Computed values

According to DFT (PBEsol), As2 Ba4 N1 P1 Zn2 (Pm) (biaxial ε∥ = -1%, (001) plane) has a V/N of 27 Å³/atom. At the SevenNet-0 (machine-learned potential) level, Gd1 Ge1 Ru2 Si1 (I4mm) shows a V/N of 18 Å³/atom. According to DFT (PBEsol), As5 Ce1 (P21/m) has a V/N of 22 Å³/atom. According to r2SCAN+D3(BJ), C30H12O4 (P-1) (under 2 GPa pressure) has a V/N of 9 Å³/atom. Experiment gives C30H12O4 (P-1) at ambient pressure a volume of 9.88 Å³/atom (298 K, diffraction). According to rev-vdW-DF2, Te (C2/c) has a V/N of 37 Å³/atom. When Te (P3121) is measured, the volume is 33.99 Å³/atom (diffraction). At the HSE06+D3 level, HfSn2Se6 (R-3) (-1% biaxial strain in the (0001) plane) shows a V/N of 26 Å³/atom. According to MACE-MPA-0 (machine-learned potential), Hf6NO (P3) has a V/N of 17 Å³/atom. At the r2SCAN meta-GGA level, Ca1 Co1 Sb2 (P4/nmm) (under 6 GPa pressure) shows a V/N of 21 Å³/atom. At the DFT (PBEsol) level, Sr3Al3Si2NbO14 (P321) shows a V/N of 13 Å³/atom. At the r2SCAN meta-GGA level, In1 N4 Sn1 Zr4 (Cm) shows a V/N of 16 Å³/atom. According to SevenNet-0 (machine-learned potential), In1 La1 Rb2 Te4 (P2/m) has a V/N of 40 Å³/atom. According to SevenNet-0+D3(BJ) (machine-learned potential), Ga8 S3 Se4 Te1 (P3m1) (under 2 GPa pressure) has a V/N of 23 Å³/atom.